| crystal | symmetry | case | functional | remark | average volume per atom [Å³/atom] | measured |
|---|---|---|---|---|---|---|
| monoclinic ordered TaZr₀.₂₅Ti₀.₇₅Si | C2/m | - | HSE06 hybrid DFT | - | 16.0 | - |
| triclinic AlSeH | P1 | - | r2SCAN+D3(BJ) | - | 21.4 | - |
| TaRu5 | P4/mmm | - | r2SCAN+SOC | - | 14.3 | - |
| BeAg2TiS4 | I-42m | -1% uniaxial strain along [100] | TPSSh | - | 20.4 | - |
| hexagonal gallium(III) phosphide | - | - | r2SCAN+D3(BJ) | - | 20.0 | GaP (F-43m): volume 20.24 Å³/atom (diffraction) |
| MgHfN2 | R-3m | - | SevenNet-l3i5 (machine-learned potential) | - | 11.4 | - |
| orthorhombic ordered CdS₀.₅Se₀.₅ | Pmc2₁ | - | r2SCAN meta-GGA | - | 27.1 | - |
| tetragonal SnMoW | I4/mmm | under an applied pressure of 1.5 GPa | SevenNet-0 (machine-learned potential) | doubtful: it relaxed to a cell whose proportions differ from the given one's by over 8% | 19.8 | - |
| beta-krypton difluoride | P4₂/mnm | under an applied pressure of 1 GPa | r2SCAN+rVV10 | - | 18.3 | - |
| cubic AgNaS | F4̄3m | - | GGA-PBEsol | - | 19.9 | - |
| trigonal Zn₂PtSc₃ | P3̄m1 | - | r2SCAN meta-GGA | - | 18.1 | - |
| monoclinic InRhBr₆ | C2 | - | DFT-LDA | - | 26.6 | - |
| thortveitite (scandium disilicate) | C2/m | - | r2SCAN+D3(BJ)-ATM | - | 11.4 | volume 11.47 Å³/atom (diffraction) |
| tetragonal RhNbBaAs₂ | I4̄m2 | - | MACE-MPA-0 (machine-learned potential) | - | 23.4 | - |
| Mg3SnO | Pm-3m | - | MACE-MPA-0 (machine-learned potential) | - | 16.3 | - |
| trigonal Zr₂Hf₂C | P3̄m1 | - | HSE12s | - | 19.4 | - |
| monoclinic GaCdAgSe₃ | Cm | - | PET-MAD-S 1.6 (machine-learned potential) | - | 26.2 | - |
| triclinic TiBr₂Cl | P1 | - | r2SCAN+D3(BJ) | - | 26.4 | - |
| cubic ZnBa₂SeO₆ | Fm3̄m | - | GGA-PBEsol | - | 12.5 | - |
| cubic WVNb₂ | Fm3̄m | - | DFT-LDA | - | 15.7 | - |
| trigonal ordered Fr₃TeSe₀.₅S₀.₅ | P3 | - | r2SCAN meta-GGA | - | 50.5 | - |
| tetragonal HgNa₂F₅ | P4/mmm | - | HSE06 hybrid DFT | - | 18.2 | - |
| trigonal ordered Sn₀.₁₂₅Ge₀.₂₅Si₀.₆₂₅ | P3m1 | - | GGA-PBEsol | - | 22.2 | - |
| trigonal Mg₂CaSb₂ | P3̄m1 | - | PET-OMat-S (machine-learned potential) | - | 28.9 | volume 28.51 Å³/atom (diffraction) |
| r-boron nitride | R3m | under an applied pressure of 1.5 GPa | rev-vdW-DF2 | - | 8.5 | BN (F-43m) at ambient pressure: volume 5.91 Å³/atom (diffraction) |
| tetragonal Pd₂Nb₃ | I4/mmm | - | r2SCAN-L | - | 16.7 | - |
| trigonal ordered Cs₀.₅Rb₀.₅Te₀.₅Se₀.₅ | P3m1 | - | GGA-PBEsol | - | 43.8 | - |
| tetragonal cesium tetrachloropalladate(II) (Cs₂PdCl₄) | P4/mmm | - | GGA-PBEsol | - | 35.7 | volume 36.76 Å³/atom (diffraction) |
| trigonal SnCaF₆ | P312 | under an applied pressure of 8 GPa | PET-OMat-S (machine-learned potential) | - | 13.5 | - |
| orthorhombic Ag₂Ti | Cmcm | - | EAM (force field) | not the ground state | 17.5 | - |
| Cs2Na3LiAs2 | Pm | - | GGA-PBEsol | - | 31.4 | - |
| Mg2Hg2ZnS5 | Cm | - | HSE06 hybrid DFT | - | 23.3 | - |